DFT results

Q: What does HISS+SOC give for AlCs3H3Sb3Sc2 in R3, #146?
A: The volume per atom is 32 A^3/atom.

Task: estimate the WC result for LaRuGa5 intermetallic in P4/mmm, #123.
Answer: volume per atom 19 A^3/atom

Q: What does r2SCAN-L give for Pb6CdTe7 (lead cadmium telluride) in I4/mmm, #139?
A: The volume per atom is 34 A^3/atom.

Q: What does PET-OMat-S (machine-learned potential) give for Nb3Mo2Co intermetallic in P4/mmm, #123?
A: The volume per atom is 16 A^3/atom.

Q: What does vdW-DF give for HfPtS3Se3Sn in P1, #1?
A: The volume per atom is 26 A^3/atom.

Q: What does DFT-HSE06 give for YB (yttrium boride) in R-3m, #166?
A: The volume per atom is 17 A^3/atom.

Task: estimate the DFT-r2SCAN result for D019 Fe3Ga (+0.8% uniaxial strain along [0001]).
Answer: volume per atom 12 A^3/atom
Experimentally, unstrained Fe3Ga (Pm-3m) has a volume of 12.67 Å³/atom (diffraction).

Q: What does DFT-r2SCAN give for Mg4VSbAs6 in Cm?
A: The volume per atom is 26 A^3/atom.

Task: estimate the mBEEF result for MgYNi4 in F-43m.
Answer: volume per atom 14 A^3/atom

Q: What does DFT (LDA) give for 2H-S2W (at 4.5 GPa)?
A: The volume per atom is 16 A^3/atom.
In experiments on S2W (P63/mmc) at ambient pressure, the volume is 17.68 Å³/atom (diffraction).

Q: What does BEEF-vdW give for ordered V2Te0.5Se0.5 in Imma, #74?
A: The volume per atom is 18 A^3/atom.

Q: What does mBEEF give for Mg2Pt intermetallic in C2/c, #15?
A: The volume per atom is 16 A^3/atom.

Task: estimate the DFT-HSE06 result for Au2MgZnAs2 (gold magnesium zinc arsenide) in P-4m2, #115.
Answer: volume per atom 20 A^3/atom

Task: estimate the DFT-r2SCAN result for YCrF6 (yttrium chromium fluoride) in R-3, #148 (-3% biaxial strain in the (0001) plane).
Answer: volume per atom 16 A^3/atom

Task: estimate the SevenNet-0+D3(BJ) (machine-learned potential) result for Ag2Al2S3Se in C2, #5.
Answer: volume per atom 22 A^3/atom

Task: estimate the r2SCAN+D3(BJ) result for BrCsO6Ti in P312, #149.
Answer: volume per atom 16 A^3/atom

Task: estimate the DFT-PBEsol result for Cd2SeTe3Zn2 in Pmm2, #25.
Answer: volume per atom 29 A^3/atom

Q: What does r2SCAN+D3(BJ) give for cubic Mg2Si?
A: The volume per atom is 21 A^3/atom.
In the lab, it shows a volume of 21.34 Å³/atom (diffraction).

Task: estimate the r2SCAN+D3(BJ)-ATM result for BaCaO2 in P63/mmc.
Answer: volume per atom 17 A^3/atom

Task: estimate the AM05 result for Nb3CrC4 (niobium chromium carbide) in Pm-3m, #221 (+2% biaxial strain in the (001) plane).
Answer: volume per atom 11 A^3/atom

Q: What does rVV10 give for NiPtAl2 in P4/mmm (+0.8% uniaxial strain along [001])?
A: The volume per atom is 14 A^3/atom.

Task: estimate the DFT-PBEsol result for Au2Cu2SnSb (gold copper tin antimonide) in I4mm, #107 (+1% biaxial strain in the (001) plane).
Answer: volume per atom 18 A^3/atom

Q: What does DFT-PBEsol give for HfSnS4 (hafnium tin sulfide) in I-4, #82?
A: The volume per atom is 28 A^3/atom.

Q: What does r2SCAN+SOC give for Mo8Pd in I4/mmm?
A: The volume per atom is 16 A^3/atom.